crystal	symmetry	case	theory	remark	result	experiment
Sn2PbSi	P3m1	-	LAK	-	electronic density of states near the Fermi level (within about 0.2 eV) 0.159 states/eV per atom; avg. Fermi velocity v_F 4.123 10⁵ m/s	-
GeO	P4/nmm	-	optB86b-vdW	-	calculated E_g 1.0 eV	-
anatase TiO2	I41/amd	-	GGA-PBE	doubtful: it includes the strain energy of another functional's geometry	ΔE relative to C2/m 4.46 meV per atom	-
AlIn4Sr5	P4/mmm	-	SevenNet-l3i5 (machine-learned potential)	-	incompressibility 28 GPa	-
Ge6O8Si	P6_3mc	-	SevenNet-l3i5 (machine-learned potential)	-	lowest zone-center optical phonon frequency (negative if imaginary) -148.4 cm⁻¹	-
MoS6W	Amm2	-	r²SCAN	-	electronic density of states near the Fermi level (within about 0.2 eV) 0.285 states/eV per atom	-
BiFe2LaO6	R32	magnetic moments reversed on every other (0001) plane	LAK	doubtful: it includes the strain energy of another functional's geometry	energy difference E − E(FM start) -710.2 meV per Fe atom	-
SiGe7	Cm	+1% biaxial strain in the (010) plane	r²SCAN	-	longest center-to-vertex distance in the Ge coordination polyhedron 2.490 Å; ε_⊥ (normal to the (010) plane) -0.356 %	-
TiSiC2	P63mc	-	r²SCAN	-	effective mass of electrons 0.69 m_e	-
tetragonal S2Si	-	(001) biaxial strain, ε = +0.75%	LDA	-	ε_⊥ (normal to the (001) plane) -0.890 %	-
CoFeHfNi	P4mm	-	MACE-MPA-0 (machine-learned potential)	-	V/N 14 Å³/atom	-
zinc-blende InP	F-43m	+2% biaxial strain in the (001) plane	PET-OMat-S (machine-learned potential)	without LO-TO splitting	highest Γ-point phonon frequency 278 cm⁻¹	unstrained InP (zincblende, F-43m): highest zone-centre phonon 308.2 cm⁻¹ (4.2 K, quoted from earlier work)
rocksalt HfN	-	-	WC	-	electronic density of states near the Fermi level (within about 0.2 eV) 0.300 states/eV per atom; avg. Fermi velocity v_F 11.04 10⁵ m/s	-
Ge9Sn	R3m	-	GFN1-xTB (tight binding)	-	incompressibility 67 GPa	-
AlBaHSi	P3m1	(10-10) biaxial strain, ε = +2%	GGA-PBEsol	-	V/N 21 Å³/atom	-
Ga4N3Sb	P3m1	-	r²SCAN+rVV10	doubtful: it includes the strain energy of another functional's geometry	formation energy per atom -0.4 eV/atom	-
CSi	P6_3/mmc	-	LDA	-	formation energy per atom 0.4 eV/atom	CSi (phase not stated): formation enthalpy -65.3 kJ/mol (298 K, marked uncertain)
S3Se3Sn2Ta	P3m1	under 1.5 GPa	optB88-vdW	-	V/N 23 Å³/atom	-
AuInSb2	R3m	-	RPBE+D3	-	electronic density of states near the Fermi level (within about 0.2 eV) 0.620 states/eV per atom; avg. Fermi velocity v_F 6.020 10⁵ m/s	-
cubic SrTiO3	Pm-3m	+1% uniaxial strain along [110]	r²SCAN+rVV10	-	harmonic mean of the directional hole effective masses 1.151 m_e; energy relative to the unstrained structure 1.121 meV per atom; uniaxial stress (+ tensile, − compressive) 3.020 GPa	-
Bi2KLiO6	R32	-	SevenNet-l3i5 (machine-learned potential)	-	formation energy per atom -1.1 eV/atom	-
AlCu	P-1	-	GGA-PBE	-	V/N 14 Å³/atom	AlCu (C2/m): volume 14.03 Å³/atom (diffraction)
Ag3AuSn4	C2/m	-	revTPSS	-	electronic density of states near the Fermi level (within about 0.2 eV) 0.358 states/eV per atom	-
Br2Ni	-	sheet	HSE	-	E_vac − E_VBM 7.1 eV	-